- Ag2Se (disilver selenide) in Pnma, (010) slab, 9.6 Å thick film: HISS+SOC theoretical E_g (direct) 1.825 eV; vs expt.: bulk Ag2Se (P212121): band gap = 0.15 eV